DFT results

As substituting for Al in AlN (Fm-3m) (1 in 27) was studied in SCAN (remark: doubtful: it includes the strain energy of another functional's geometry), where its substitutional energy equals 7.16 eV.
Within HSE06, a substitutional In impurity at the Tl site in S3SeTaTl3 (No. 160) (1 in 12) is found to have a calculated largest energy gap near the Fermi level of 2.819 eV and a calculated energy gap between occupied and unoccupied states of 2.819 eV.
Measurements on SrB6 (Pm-3m) find a work function of 2.67 eV (thermionic emitter). Within r²SCAN, the (110) surface plane of SrB6 (strontium boride) (No. 221) (14.8 Å film) is found to have an electron work function of 4.88 eV.
A neutral missing W atom (site 3 of 3) in S9SeTa2W3 (No. 160) (45-atom cell, from the pure elements) was studied in PET-OMat-S (machine-learned potential) (remark: doubtful: it includes the strain energy of another functional's geometry), where its formation energy equals 5.44 eV.
the (001) Ge2O6SnZn surface (No. 15) (10.6 Å film) was studied in rev-vdW-DF2, where its ionisation energy equals 6.10 eV.
Within HSE06, the (10-10) surface plane of RbNiBr3 (rubidium nickel bromide) (No. 194) (18.8 Å film) (remark: not the ground state) is found to have a largest single-site spin moment (m_max) of 1.647 μ_B.
Sr2PtPd3Si4 (C222) was studied in HSE06, where its density of electronic states g(E) within roughly 0.4 eV on either side of the Fermi level equals 0.381 states/eV per atom.
BeP2 (beryllium phosphide) (No. 15) was studied in r²SCAN, where its atomic volume equals 15.8 Å³/atom.
A neutral missing O atom (site 2 of 5) in BBe2H3O5 (No. 1) (33-atom cell, from the pure elements) was studied in LDA (remark: doubtful: it includes the strain energy of another functional's geometry), where its formation energy equals 7.62 eV.
AgAuBr3Cl3Cs2 (No. 42) was studied in optB88-vdW, where its ΔE_mix vs. I4/mmm Cs2AgAuCl6 and I4/mmm Cs2AgAuBr6 equals 6.812 meV atom⁻¹.
A 2D sheet of MnPt2Se6 (manganese platinum selenide) (No. 12) (2 layers) was studied in r2SCAN+rVV10, where its ionisation energy equals 5.51 eV.
Within r2SCAN+rVV10, the (100) surface plane of ZrCoSi (zirconium cobalt silicide) (No. 62) (16.0 Å film) is found to have an electron work function of 4.85 eV.
Within r²SCAN, a substitutional As impurity at the Se site (site 3 of 3) in Mg2CdSe3 (magnesium cadmium selenide) (No. 9) (16.7% As) (remark: doubtful) is found to have a unit-cell edge length b of 12.58 Å, a length of lattice vector c of 7.525 Å and an average distance from the dopant site to its 4 nearest neighbors of 2.611 Å.
Ge3Ni4Si5Ti4 (No. 6) was studied in HSE06, where its density of electronic states g(E) within roughly 0.4 eV on either side of the Fermi level equals 0.393 states/eV per atom.
Within GGA-PBEsol, AsMnO8Y2 (No. 119) is found to have a largest single-site spin moment (m_max) of 1.432 μ_B.
When FeSi2 (Cmce) is measured, the work function is 4.7 eV (film, ultraviolet photoelectron spectroscopy). Within optB88-vdW, the (001) surface plane of FeSi2 (iron silicide) (No. 123) (10.2 Å film) is found to have an electron work function of 5.78 eV.
A neutral missing Ge atom in Co2GaGe (cobalt gallium germanide) (No. 225) (32-atom cell, from the pure elements) was studied in r²SCAN (remark: doubtful), where its formation energy equals 1.21 eV.
A substitutional Zn impurity at the Au site in CsRb2Au3As2 (cesium rubidium gold arsenide) (No. 166) (1 in 12) was studied in GGA-PBEsol (remark: doubtful), where its substitutional energy equals 0.61 eV.
The (11-20) surface of LaYNi4Sn2 (P-6m2) (8.7 Å film) was studied in vdW-DF (remark: doubtful: it includes the strain energy of another functional's geometry), where its surface energy σ equals 1.25 J m⁻².
Within r2SCAN+SOC, the (100) surface of Ta3W2Mo (P2/m) (11.2 Å film) is found to have an electron work function of 3.88 eV.
Measurements on KLaS2 (R-3m) find an optical gap of 3.82 eV (at room temperature, from the photoluminescence excitation spectrum, on a lightly Eu-doped single crystal). The (11-20) surface plane of KLaS2 (potassium lanthanum sulfide) (No. 166) (6.4 Å film) was studied in LDA, where its calculated electronic band gap equals 1.65 eV.
the (110) CHf2N3Nb2 surface (No. 10) (10.7 Å film) was studied in HISS (remark: doubtful: it includes the strain energy of another functional's geometry), where its surface energy σ equals 2.16 J m⁻².
Within GGA-PBEsol, MgLa2Zn3Al4 intermetallic (No. 115) is found to have a density of electronic states g(E) within roughly 0.4 eV on either side of the Fermi level of 0.339 states/eV per atom.
alpha-O7Si2Y2 was studied in GGA-PBEsol, where its calculated largest energy gap near the Fermi level equals 4.749 eV and its calculated energy gap between occupied and unoccupied states equals 4.749 eV.
Within GGA-PBEsol, the (100) surface of MgAc2O4 (I4/mmm) (9.8 Å film) is found to have a surface energy σ of 1.16 J m⁻².
A substitutional Sb impurity at the Zn site (next to 2 Br and 2 Cl) in BrCl3Zn2 (No. 25) (1 in 8) was studied in PBEsol+D3(BJ), where its total spin moment ms of the cell equals 1 μ_B and its largest single-site spin moment (m_max) equals 0.352 μ_B.
Be substituting for Si in Ba3SiO5 (I4/mcm) (1 in 4) was studied in GGA-PBEsol, where its calculated largest energy gap near the Fermi level equals 3.500 eV and its calculated energy gap between occupied and unoccupied states equals 0.000 eV.
A neutral missing Sb atom (next to 4 In) in As3GaIn5Sb3 (No. 8) (36-atom cell) was studied in r²SCAN, where its calculated largest energy gap near the Fermi level equals 0.353 eV and its calculated energy gap between occupied and unoccupied states equals 0.000 eV.
Within GGA-PBEsol, the (001) surface of Zr2CuSi4 (Cmcm) (5.5 Å film) is found to have a density of electronic states g(E) within roughly 0.2 eV on either side of the Fermi level of 0.572 states/eV per atom.
AsC2GaTi4 (No. 187) was studied in SG4, where its density of electronic states g(E) within roughly 0.4 eV on either side of the Fermi level equals 0.476 states/eV per atom.
The (110) surface of ThSb (Pm-3m) (13.5 Å film) was studied in GGA-PBEsol, where its electron work function equals 3.60 eV.
Within GGA-PBEsol, a neutral missing Al atom (site 6 of 8) in Al8As7Sb (No. 8) (32-atom cell) is found to have a calculated largest energy gap near the Fermi level of 0.877 eV and a calculated energy gap between occupied and unoccupied states of 0.000 eV.